compound & space group & case & method & remark & result & lab value \\
\hline
Sb4S3Te3 & P1 & Bi substituting for Te (site 3 of 3), 1 in 9 & PET-OMat-S (machine-learned potential) & doubtful: it includes the strain energy of another functional's geometry & substitution energy 0.52 eV & - \\
L12 PdAu3(111) slab & Pm-3m, No. 221 & film thickness 9.5 Å & vdW-DF2 & - & calculated band gap 0.00 eV & - \\
ZnCdAl4O8 & F-43m, No. 216 & - & DFT-PBE & - & bulk modulus B 180 GPa & - \\
LaB4C2 & Amm2, No. 38 & Cl substitutional on C (Cl_C), 1/8 substitution & DFT-PBE & - & lattice parameter along the a axis 3.948 Å; lattice parameter b 6.959 Å; lattice constant c 5.723 Å; average distance from the dopant site to its 4 nearest neighbors 2.608 Å; change in average atomic volume 13.32 % & - \\
CdB4Sn & Pmmm, No. 47 & - & r2SCAN+rVV10 & - & D(E) averaged from about 0.4 eV below to about 0.4 eV above EF 0.273 states/eV per atom & - \\
Sn3SiGe4 & P3m1 & - & r2SCAN+rVV10 & - & D(E) averaged from about 0.4 eV below to about 0.4 eV above EF 0.066 states/eV per atom & - \\
In2GaP2As(010) slab & Imm2, No. 44 & film thickness 18.4 Å & HSE06@PBE & - & calculated band gap 1.40 eV & - \\
ZrTiSeS3 & Amm2, No. 38 & - & DFT-PBEsol & - & mean bond length at the Se site for 3-fold coordination 2.572 Å & - \\
CsKAg2O2 & Immm, No. 71 & - & AM05 & - & electron effective mass 0.49 m0 & - \\
monoclinic ZrO2(010) slab & P21/c, No. 14 & film thickness 5.2 Å & rigid-ion Morse (force field) & - & surface formation energy 3.77 J/m^2 & ZrO2 (monoclinic, P21/c): mean surface energy = 1.9 J/m² (surface enthalpy, derived from calorimetric data) \\
face-centered cubic Pd(111) slab & - & film thickness 11.4 Å & rSCAN & - & vacuum work function 5.30 eV & work function = 5.9 eV ((111) face) \\
Ta3Nb2C5 & C2/m, No. 12 & neutral Nb-site vacancy (V_Nb), 30-atom supercell, elemental reference states & DFT-PBEsol & - & energy of formation 4.32 eV & - \\
Sc3AlN4 & R-3m, No. 166 & neutral Sc antisite on the Al site (Sc_Al), 32-site supercell & DFT-PBEsol & - & average outward displacement of the defect's nearest neighbors 0.065 Å; largest displacement of a host atom 0.068 Å & - \\
BiI3 & P-31m & sheet, 2 layers & DFT-HSE06 & - & calculated band gap 3.07 eV & BiI3 (6-layer polytype, R-3): band gap = 2.8 eV (film, 1 layer, scanning tunnelling spectroscopy) \\
BaCu2As2 & - & thin film exposing the (101) face, thickness ≈ 8 Å, indices referred to the ordered cell & DFT-PBEsol & - & D(E) averaged from about 0.2 eV below to about 0.2 eV above EF 0.472 states/eV per atom & - \\
ThTc2Si2 & I4/mmm, No. 139 & Sn substitutional on Si (Sn_Si), ε_biaxial = +1.6%, strain plane (001) in the ordered-cell basis, doping level 1/10 & DFT-r2SCAN & - & D(E) averaged from about 0.4 eV below to about 0.4 eV above EF 0.853 states/eV per atom & - \\
tetragonal BaPbO3 & I4/mcm & - & DFT-PBEsol & - & mean atomic volume 15.6 Å^3/atom & BaPbO3 (C2/m): volume = 15.47 Å³/atom (diffraction) \\
hexagonal close-packed Tc(10-10) slab & - & film thickness 9.4 Å & rev-vdW-DF2 & - & D(E) averaged from about 0.2 eV below to about 0.2 eV above EF 1.026 states/eV per atom & - \\
GeSb2Se4 & R3m & - & rev-vdW-DF2 & doubtful: the gap is so narrow that the bands may be inverted & hole effective mass mh* harmonically averaged over directions 0.168 m0 & - \\
MoW5C3Si3 & P31m, No. 157 & - & DFT-PBE & - & D(E) averaged from about 0.4 eV below to about 0.4 eV above EF 0.401 states/eV per atom & - \\
Ti2SeS & P-6m2 & - & vdW-DF-cx & doubtful: it includes the strain energy of another functional's geometry & formation energy from the elements -1.43 eV per atom & - \\
Li3PS2Se2 & C2, No. 5 & neutral Se-site vacancy (V_Se), 32-atom supercell, elemental reference states & RPBE & doubtful: it includes the strain energy of another functional's geometry & energy of formation 0.82 eV & - \\
Sr4Bi3 & I-43d & - & SCAN & doubtful & D(E) averaged from about 0.4 eV below to about 0.4 eV above EF 0.512 states/eV per atom & - \\
Sn2SiGeO8 & Immm, No. 71 & - & DFT-PBE & - & electron effective mass 0.18 m0 & - \\
SrAg2Ga & R-3m & - & DFT-r2SCAN & - & lattice parameter along the a axis 4.576 Å; lattice constant c 16.16 Å & - \\
HfW2TiO8 & Cmmm & - & DFT-PBEsol & - & lattice parameter along the a axis 6.682 Å; lattice parameter b 6.879 Å; lattice constant c 5.882 Å; density 8.868 g/cc; mean NN distance 1.986 Å; minimum interatomic distance 1.933 Å & - \\
zinc-blende GaN & F-43m & (110) surface, 11.3 Å film & DFT-PBE & - & ionization potential 5.73 eV & GaN (P63mc): ionisation energy = 7.5 eV (p-type; sum of electron affinity and band gap) \\
AlInGa4N6 & Cm, No. 8 & - & GFN1-xTB (tight binding) & - & G_VRH 45.58 GPa; modulus of elasticity (Hill average) 117.9 GPa; maximum zone-centre vibrational frequency of the computational cell 491.1 cm⁻¹ & - \\
HfZrO4 & I41/a & (110) surface, 7.2 Å film & DFT-PBE & - & surface formation energy 0.92 J/m^2 & - \\
orthorhombic NiGe & Pnma & (010) surface, 7.0 Å film & DFT-PBEsol & doubtful: it includes the strain energy of another functional's geometry & surface formation energy 1.67 J/m^2 & - \\
Lu2CaS4 & I41/amd, No. 141 & In substitutional on Ca (In_Ca), 1/4 substitution & DFT-PBE & - & lattice parameter along the a axis 8.019 Å; lattice constant c 11.26 Å; average distance from the dopant site to its 4 nearest neighbors 2.674 Å; change in average atomic volume -0.406 % & - \\
CrTaO4(100) slab & Cmmm, No. 65 & film thickness 6.5 Å & DFT-PBEsol & - & surface formation energy 1.43 J/m^2 & - \\